Simulation summary

LDA+U predicts that ordered Mg0.25Cd0.25Zn0.5O (R3m) (remark: doubtful) has a mean clamped-ion dielectric constant of 4.843 and a polarization-averaged long-wavelength refractive index of 2.201. PBEsol+DMFT gives MoSnPt3Se10 (P3m1) a calculated band gap E_g of 0.00 eV. BLYP gives NaMgSbCl6 (P312) a softest optical mode frequency at q = 0 (negative if unstable) of 44.98 cm^-1. EAM (force field) predicts that TaW5 (C2/m) has a compression modulus of 286 GPa. HSE06 predicts that Ta2MnPd9 (I4/mmm) (under uniaxial strain of -1.2% in the [100] direction) (remark: not the ground state) has a magnetic moment per atom of 0.43 μB/atom. BEEF-vdW gives FeBSi (C2/m) (remark: doubtful: it includes the strain energy of another functional's geometry) a formation energy from the elements of -0.24 eV/atom. MACE-MPA-0 (machine-learned potential) predicts that CoPd4Sn5 (P4/mmm) has a volume of 18.5 Å³ per atom. PET-OMAD-S (machine-learned potential) gives ordered Al0.25Ga0.75P0.25Sb0.625As0.125 (Cm) (remark: without LO-TO splitting) a highest optical phonon frequency at Γ of 344 cm^-1. HSE06+D3 gives C14H24Si2 (C2/m) a calculated minimum direct energy gap of 5.782 eV and a harmonic mean of the directional hole effective masses of 2.965 m₀. r2SCAN+D3(BJ) predicts that C2H18CdN2O12S2 (P-1) (under 1 GPa) has a calculated minimum direct energy gap of 5.726 eV. PBEsol predicts that platinum dibismuthide (C2/m) has a compression modulus of 69 GPa. mBJ predicts that Hf2ZrSiO8 (Cmm2) has a calculated band gap E_g of 4.15 eV. PBEsol+SOC predicts that UGeO4 (I4_1/amd) (remark: doubtful) has an electronic density of states near the Fermi level (within about 0.4 eV) of 0.814 states/eV per atom. rVV10 predicts that C5H6IN3O2 (P212121) (at 0.5 GPa) has a m_e* of 5.23 m₀. PBEsol predicts that Ca3Fe2O5Cl2 (I4/mmm) has a magnetic moment per atom of 0.53 μB/atom. PBEsol+DMFT predicts that Ru9Pt (P-6m2) has a calculated band gap E_g of 0.00 eV. PBEsol predicts that K2AgAuO2 (C2/m) (remark: doubtful) has a harmonic mean of the directional hole effective masses of 0.685 m₀. PET-MAD-S 1.6 (machine-learned potential) predicts that TiSn3S4Te4 (C2) (+0.75% (100) biaxial strain) has a volume of 27.9 Å³ per atom. HSE12s gives UCuP2 (I4/mmm) a magnetic moment per atom of 0.49 μB/atom. As measured, it has a saturation moment per atom of 0.245 μB (single crystal, magnetisation). HSE06 gives V2MoSe6 (P-6m2) (under uniaxial strain of -1% in the [11-20] direction) a magnetic moment per atom of 0.22 μB/atom. PBEsol predicts that TaTiNb5Pd (Immm) has a volume of 16.8 Å³ per atom. r²SCAN predicts that Ta5Sb (P2/m) has an a of 4.601 Å, a b of 3.514 Å, a unit-cell edge length c of 7.084 Å, a ρ_calc of 15.44 g/cm^3, a mean NN distance of 2.861 Å and a conventional-cell β of 105.5 deg. HSE06+D3(BJ) gives C4H4As8 (P21/c) (remark: doubtful) a calculated minimum direct energy gap of 0.997 eV. r²SCAN predicts that VSn3S7Se (P3m1) (-3% (0001) biaxial strain) has an electronic density of states near the Fermi level (within about 0.4 eV) of 0.265 states/eV per atom, a spin polarization near the Fermi level of 73.11 % and a maximum site-projected spin moment of 1.295 μ_B.